Computed values

| Compound | Space group | System | Theory | Remark | Highest optical phonon frequency at Γ [cm-1] | expt. |
|---|---|---|---|---|---|---|
| NbWSe2Te2 | P3m1 | - | rev-vdW-DF2 | without LO-TO splitting | 281 | - |
| 3R-NbSe2 | - | - | rVV10 | without LO-TO splitting | 266 | - |
| CdIn2O4 | P-42m, no. 111 | - | r2SCAN | without LO-TO splitting | 615 | - |
| BaCu3In | I4mm | - | r2SCAN | without LO-TO splitting | 170 | - |
| ZrGeSb | P4/nmm, no. 129 | - | HISS | without LO-TO splitting | 225 | - |
| Pb3ZnSe3Te | R3m | on the lattice of Pb3CdSe3Te | GFN1-xTB (tight binding) | without LO-TO splitting | 177 | - |
| Lu2Tl2SSe3 | P3m1, no. 156 | - | PBEsol | without LO-TO splitting | 249 | - |
| A-Gd2O3 | - | - | r2SCAN | without LO-TO splitting | 475 | Gd2O3 (Ia-3): highest zone-centre phonon 569 cm⁻¹ (powder, Raman) |
| HfZrTa2Si2 | I4mm, no. 107 | - | r2SCAN | without LO-TO splitting | 363 | - |
| hexagonal Ac2O3 | - | at 8 GPa | PBEsol | without LO-TO splitting | 436 | - |
| YCd2SbO6 | R3, no. 146 | - | r2SCAN | without LO-TO splitting | 711 | - |
| Li2Nb2Se3S | P3m1, no. 156 | -3% uniaxial strain along [11-20] | HSE06 | without LO-TO splitting | 430 | - |
| Ti2Nb2Ru | R-3m | - | HISS | without LO-TO splitting | 278 | - |
| La4AlGa3 | Cm | +2% biaxial strain in the (001) plane, other dimensions held | CHGNet 0.3.0 (machine-learned potential) | doubtful: it relaxed to a cell whose proportions differ from the given one's by over 8%; without LO-TO splitting | 157 | - |
| Zr5Ir | Cmmm | on the lattice of Nb5Ir | r2SCAN | without LO-TO splitting | 237 | - |
| Mg2ZnN2 | I4/mmm, no. 139 | at 16 GPa | PBEsol | without LO-TO splitting | 784 | - |